Simulation summary

NaScPd6O8 (Pm-3) | PBE (remark: doubtful; without LO-TO splitting) | highest zone-center phonon frequency 578 cm-1
Cd$_3$ZnSe$_4$ (cadmium zinc selenide) (Pm), at 8 GPa | LDA (remark: without LO-TO splitting) | highest zone-center phonon frequency 273 cm-1
Ga$_4$TeSe$_2$S (P3m1), biaxially strained by -4.5% in the (0001) plane, cell otherwise fixed | PBE+D3(BJ) (remark: without LO-TO splitting) | highest zone-center phonon frequency 350 cm-1
trigonal indium(III) sulfide (P$\bar{3}$m1), biaxially strained by -1% in the (0001) plane | PBE+D3(BJ) (remark: without LO-TO splitting) | highest zone-center phonon frequency 297 cm-1; vs experimental value: unstrained In2S3 (tetragonal defect spinel, I41/amd): highest zone-centre phonon 367 cm⁻¹ (Raman scattering)
BaCaSn$_2$O$_6$ (barium calcium tin oxide) (Pm) | MACE-MPA-0 (machine-learned potential) (remark: without LO-TO splitting) | highest zone-center phonon frequency 713 cm-1
wurtzite CuCl (P63mc) | PBEsol (remark: without LO-TO splitting) | highest zone-center phonon frequency 274 cm-1; vs experimental value: CuCl (F-43m): highest zone-centre phonon 166 cm⁻¹ (4.2 K, inelastic neutron scattering)
Al-W compound AlW (Cmmm) | MACE-MPA-0 (machine-learned potential) (remark: without LO-TO splitting) | highest zone-center phonon frequency 266 cm-1
InGaSb2 (P4/mmm) | SevenNet-0 (machine-learned potential) (remark: without LO-TO splitting) | highest zone-center phonon frequency 95 cm-1
lithium arsenate (I4/mmm) | SevenNet-0 (machine-learned potential) (remark: without LO-TO splitting) | highest zone-center phonon frequency 720 cm-1; vs experimental value: Li3AsO4 (Pnma): highest zone-centre phonon 888 cm⁻¹ (powder, infrared absorption)
1T-PtSe2 (P-3m1) | PBE+D3(BJ) (remark: without LO-TO splitting) | highest zone-center phonon frequency 216 cm-1
Sn3Si5 (P-43m) | LDA (remark: without LO-TO splitting) | highest zone-center phonon frequency 435 cm-1
Ga4PAs2Sb (Cm) | PET-OMAD-S (machine-learned potential) (remark: without LO-TO splitting) | highest zone-center phonon frequency 341 cm-1
Ge2OF5 (C2/m) | SevenNet-0 (machine-learned potential) (remark: without LO-TO splitting) | highest zone-center phonon frequency 745 cm-1
KSc$_3$VP$_4$ (potassium scandium vanadium phosphide) (P$\bar{4}$3m) | PET-OMat-S (machine-learned potential) (remark: without LO-TO splitting) | highest zone-center phonon frequency 377 cm-1
Tl3AsSe3 (R3m), -1% biaxial strain in the (10-10) plane | PBE (remark: without LO-TO splitting) | highest zone-center phonon frequency 231 cm-1
HfTiO4 (Pmc21) | PBEsol (remark: without LO-TO splitting) | highest zone-center phonon frequency 973 cm-1
SiSn (Pmma), biaxially strained by -1.6% in the (001) plane | GFN1-xTB (tight binding) (remark: without LO-TO splitting) | highest zone-center phonon frequency 478 cm-1
Ta$_3$VO$_{10}$ (tantalum vanadium oxide) (Pm) | PET-OMat-S (machine-learned potential) (remark: without LO-TO splitting) | highest zone-center phonon frequency 978 cm-1
molybdenum diselenide, 2D sheet, under an in-plane biaxial strain of -0.5% | RPBE (remark: without LO-TO splitting) | highest zone-center phonon frequency 330 cm-1
ZnHgTe2 (R3m), -1% biaxial strain in the (0001) plane | LDA (remark: without LO-TO splitting) | highest zone-center phonon frequency 183 cm-1
indium oxychloride, 2D sheet | SevenNet-l3i5 (machine-learned potential) (remark: without LO-TO splitting) | highest zone-center phonon frequency 571 cm-1
InAl3O6 (R3) | SevenNet-l3i5+D3(BJ) (machine-learned potential) (remark: without LO-TO splitting) | highest zone-center phonon frequency 712 cm-1
CaMgAsI (Pmm2) | MACE-MPA-0 (machine-learned potential) (remark: without LO-TO splitting) | highest zone-center phonon frequency 359 cm-1
tetragonal tungsten(VI) oxide (P4/ncc), at 4 GPa | vdW-DF-C09 (remark: without LO-TO splitting) | highest zone-center phonon frequency 1072 cm-1